With DFT-r2SCAN, we obtain for La4NiGa3 [Pmm2] a lattice parameter a of 4.326 Å, a unit-cell parameter b of 4.600 Å, a unit-cell edge length c of 10.63 Å, a D_calc of 6.463 g/cm^3 and a mean distance to the closest neighbouring atom of 2.789 Å.

With DFT-PBEsol, we obtain for TaGa2Al [I-4m2] (remark: without LO-TO splitting) a highest-frequency Γ mode without LO–TO splitting of 296 cm-1.

With DFT-HSE06, we obtain for Na2TiTeO6 [Fm-3m] a computed minimum vertical band gap of 3.583 eV and a median optical transition energy E_med of 9.295 eV.

With OFR2, we obtain for lutetium monotelluride [P4/nmm] a cell volume per atom of 26.2 A^3/atom. In the lab, LuTe (Fm-3m) shows a volume of 26.48 Å³/atom (diffraction).